First-principles data

| Compound | Symmetry | Case | Theory | Remark | Static dielectric constant ε0 | measured |
|---|---|---|---|---|---|---|
| In2TaNbO8 | P2 | +1.5% biaxial strain in the (010) plane, other dimensions held | r²SCAN | - | 20 | - |
| Ti₂Pt₂AlSb | I4̄2d, #122 | - | PBEsol | doubtful | 26 | - |
| Cs₂HgGeSe₄ | I4̄2m, #121 | -3.6% uniaxial strain along [110], other dimensions held | r²SCAN | - | 9 | - |
| CdAlPSe | R3m, #160 | - | PBEsol | - | 11 | - |
| Al₂SiSe | I4̄2d, #122 | - | r²SCAN+D3(BJ) | - | 12 | - |
| orthorhombic AgCNS | - | -1% biaxial strain in the (001) plane | PBEsol | - | 7 | - |
| CuGaC₄N₄ | P4̄3m, #215 | +1.5% uniaxial strain along [111] | r²SCAN | - | 3 | - |
| K2CdGeSe4 | I-42m | - | r²SCAN+D3(BJ) | - | 9 | - |
| AlAsO₄ | Cmmm, #65 | - | PBEsol | - | 12 | - |
| Na₂SiSO₆ | R3, #146 | - | r²SCAN | - | 8 | - |
| Li₄HgN₂ | R3̄m, #166 | - | PBEsol | - | 11 | - |
| Mg₃Zn₄O₇ | R3m, #160 | - | PBEsol | doubtful | 8 | - |
| Li₂BaSnO₄ | I4̄2m, #121 | - | PBEsol | - | 11 | - |
| LiHg₂AlSe₄ | I4̄, #82 | +3% biaxial strain in the (110) plane, other dimensions held | r²SCAN | doubtful | 16 | - |
| β-HfMo2O8 | C2/c | - | PBEsol | - | 13 | - |
| Hf₂GeN₄ | I4̄2d, #122 | +1.2% uniaxial strain along [001] | PBEsol | - | 31 | - |
| PbCd2S3 | Imm2 | +4.5% uniaxial strain along [001], other dimensions held | PBEsol | - | 11 | - |
| post-perovskite MgGeO₃ | - | +2.25% uniaxial strain along [010] | r²SCAN+D3(BJ)-ATM | - | 22 | unstrained MgGeO3 (Pbca): static permittivity = 6.8 (polycrystal, microwave dielectric measurement) |
| RbIBrCl | R3m, #160 | - | r²SCAN+D3(BJ)-ATM | - | 10 | - |
| Ba4AsTe2I | I4/mmm | - | PBEsol | doubtful | 18 | - |
| CsSiS₃ | P1̄, #2 | -1.5% uniaxial strain along [100] | r²SCAN | - | 8 | - |
| LaAlIn₂O₆ | R3̄, #148 | - | PBEsol | - | 14 | - |
| ordered In₀.₂Al₀.₈Sb | I4̄m2, #119 | -1.6% biaxial strain in the (001) plane | r²SCAN | - | 12 | - |
| SrZrO₂Se | P4mm, #99 | - | PBEsol | - | 15 | - |
| ScCuSe2 | P-421m | on the lattice of ScCuS2 | PBEsol | doubtful | 20 | - |
| ordered Ga₀.₄Al₀.₆P₀.₆As₀.₄ | R3m, #160 | - | r²SCAN | - | 11 | - |
| MoWO6 | Cmm2 | - | PBEsol | doubtful | 21 | - |
| ordered Mg₀.₂Zn₀.₈S₀.₆Te₀.₄ | Imm2, #44 | +2% uniaxial strain along [100], other dimensions held | PBEsol | doubtful | 10 | - |
| CaMgAsN3 | P21 | - | r²SCAN | - | 10 | - |
| Zn6Se5S | P31m | - | PBEsol | - | 10 | - |
| SnO₂ | C2/m, #12 | - | PBEsol | - | 9 | SnO2 (cassiterite, P42/mnm): static permittivity = 14 (natural mineral, dielectric-liquid separation method) |
| SrCu₂SiS₃Se | P1, #1 | +1.6% biaxial strain in the (001) plane, other dimensions held | r²SCAN | - | 11 | - |